Compound  Space group  System  Theory  Remark  Result  experiment
Y3GaSe4S2  P1, No. 1  +3.6% (001) biaxial strain  HSE06  -  calculated band gap 2.4 eV  -
AuPF6  Fm-3m  -  PBEsol  -  calculated band gap 1.3 eV  -
Hg3STe2  Imm2, No. 44  -  PET-OMat-S (machine-learned potential)  -  lowest optical phonon at the zone centre (negative if imaginary) 19.44 cm⁻¹  -
Al3LuSc2O9  P3m1, No. 156  -  DD-PBE0  -  calculated smallest direct gap 4.612 eV  -
VSn2TaTe7Se  Pm  at 4 GPa  r²SCAN+D3(BJ)  -  lattice constant a 7.203 Å; lattice constant b 3.683 Å; lattice constant c 11.84 Å; density 7.630 g/cm³; mean distance to the nearest neighbour 2.692 Å; shortest distance from Ta to its first shell of neighbours 2.732 Å  -
indium(I) oxide  Imma, No. 74  -  PBEsol  -  calculated band gap 0.0 eV  -
magnesium orthosilicate  P-3m1, No. 164  -2.4% (0001) biaxial strain  r2SCAN  -  volume 10 Å³/atom  unstrained Mg2SiO4 (Pnma): volume = 10.36 Å³/atom (295 K, diffraction)
Ru3Sn4  R-3m  -  SevenNet-l3i5 (machine-learned potential)  -  bulk modulus 117 GPa  -
MgPt2Ni  P4/mmm, No. 123  ferromagnetic (100) planes stacked antiferromagnetically  HSEsol  -  density of states within about 0.4 eV of the Fermi level 0.363 states/eV per atom; largest spin moment on one atom 1.007 μB  -
ordered InP0.5Sb0.5  P-4m2, No. 115  pressurized to 3 GPa  vdW-DF3-opt2  -  calculated band gap 0.0 eV  -
RbBrI6  C2/m, No. 12  same cell size and shape as CsBrI6  HSE06  -  calculated band gap 1.7 eV  -
CoZn  Pmmn, No. 59  -  PBEsol+SOC  -  magnetic moment 0.6 μB/atom  -
K2Cu  P6/mmm, No. 191  -  LAK  -  density of states within about 0.2 eV of the Fermi level 0.392 states/eV per atom; mean Fermi velocity 6.420 10⁵ m/s  -
Y4SeO2  R-3m  -  r2SCAN  -  lattice constant a 3.640 Å; lattice constant c 35.87 Å; density 5.646 g/cm³; mean distance to the nearest neighbour 2.496 Å; shortest distance from O to its first shell of neighbours 2.374 Å; longest distance from O to its first shell of neighbours 2.555 Å  -
Cr2BiTe6  P-31m  -  PBEsol  -  density of states within about 0.2 eV of the Fermi level 0.539 states/eV per atom; spin polarisation near the Fermi level -4.22 %; largest spin moment on one atom 2.622 μB  -
Y3Sc3Ga2N8  R3m, No. 160  -  PBEsol  -  hole mass (harmonic mean over directions) 0.581 m_e  -
TiCo7  P-6m2, No. 187  +1.5% (0001) biaxial strain  SevenNet-0 (machine-learned potential)  -  energy relative to the unstrained cell 5.092 meV/atom; mean in-plane stress, positive in tension 4.685 GPa  -
Co5PtCu  I4mm, No. 107  -  SevenNet-0 (machine-learned potential)  -  lowest optical phonon at the zone centre (negative if imaginary) 51.77 cm⁻¹  -
V6IrCo  I4/mmm  -  r2SCAN  -  density 8.863 g/cm³; mean distance to the nearest neighbour 2.559 Å; lattice constant a 4.191 Å; lattice constant c 11.88 Å; mean distance from the V site to its first shell of neighbours 2.721 Å  -
LaAuO3  Ama2  on the lattice of LaCuO3  HSE06+BSE  doubtful  binding energy of the lowest direct exciton 1.166 eV; energy of the lowest bright exciton 3.219 eV  -
Fe8Co4GaGe3  P-43m, No. 215  -  HSE06  -  calculated band gap 0.0 eV  -
MnNbO3  R-3c, No. 167  -  r2SCAN  -  magnetic moment 0.8 μB/atom  -
Al3PAsSb  P3m1, No. 156  -  rev-vdW-DF2  doubtful  electron effective mass 0.14 m_e  -
BaMg2LaFe  Imma, No. 74  Imma ordering  r2SCAN  -  density of states within about 0.4 eV of the Fermi level 0.706 states/eV per atom; energy relative to the P4/mmm order 54.38 meV/atom  -
Zr2GePTe2  P-4m2, No. 115  -  rev-vdW-DF2  doubtful: two programs disagree under rev-vdW-DF2  volume 23 Å³/atom  -
LaPd5  F-43m, No. 216  -  PBEsol  -  lowest optical phonon at the zone centre (negative if imaginary) 53.44 cm⁻¹  -
PbSiGe2  Pmm2, No. 25  +0.75% (001) biaxial strain  r2SCAN  -  longest distance from Si to its first shell of neighbours 2.654 Å; strain normal to the (001) plane -0.611 %  -
epsilon-dititanium nitride  P42/mnm, No. 136  +1.2% (100) biaxial strain  SG4  -  calculated band gap 0.0 eV  -
Li14Mn2O9  P-3  +2% biaxial strain in the (0001) plane  r²SCAN+rVV10  -  magnetic moment 0.4 μB/atom  -
LaZrP2  R-3m, No. 166  -  LDA (VWN)  -  calculated band gap 0.0 eV  -
FeCoNi4  P21/m, No. 11  -  PBEsol+DMFT  -  calculated band gap 0.0 eV  -
ordered Cd0.25Mg0.75Te  Pmm2, No. 25  -  LDA  -  formation energy -0.7 eV/atom  -